Experimentally, TiMnO3 (R-3) has a volume of 10.89 Å³/atom (diffraction). According to GGA-PBEsol, TiMnO$_{3}$ (space group R3c) (remark: not the ground state) has a V/N of 11 Å³/atom.

At the PET-OMat-S (machine-learned potential) level, Fe2Co5Ni5 (space group C2/m) shows a V/N of 11 Å³/atom.